formula; symmetry; theory; volume [Å^3/atom]; measured
CuO₂Sn; P4mm; PBE+D3(BJ); 15.3; -
AsGa₂N; P3m1; PET-OMAD-S (machine-learned potential); 16.7; -
wurtzite GaP; P63mc; PBE; 21.3; GaP (F-43m): volume = 20.24 Å³/atom (diffraction)
Ta5NbC3; Cm; PBE; 14.0; -
HfTaN2; P-6m2; PET-MAD-S 1.6 (machine-learned potential); 11.0; -
hexagonal La₂O₂S; -; r2SCAN; 19.8; volume = 19.70 Å³/atom (diffraction)
ordered AlAs₀.₅P₀.₅; P4̄m2; LDA; 21.2; -
MnPtTe₂; P3̄m1; MACE-MPA-0 (machine-learned potential); 22.9; -
Ga₂InP₃; P6₃mc; r2SCAN; 22.0; -
ordered Al₀.₅Ga₀.₅Sb; C222; PBEsol; 22.8; -
BiBr₂O₂Sb; Imma; SevenNet-l3i5+D3(BJ) (machine-learned potential); 20.4; -
GeO₈Si₂Sn; C2; rigid-ion Morse (force field); 19.5; -
NiAs-type PV; P6₃/mmc; LDA; 12.7; volume = 13.62 Å³/atom (diffraction)
CsKTeCl6; F-43m; PBE; 33.3; -
PtNiCu2; Pmm2; MACE-MPA-0 (machine-learned potential); 12.7; -
ZrWC2; P-6m2; PBEsol; 11.5; -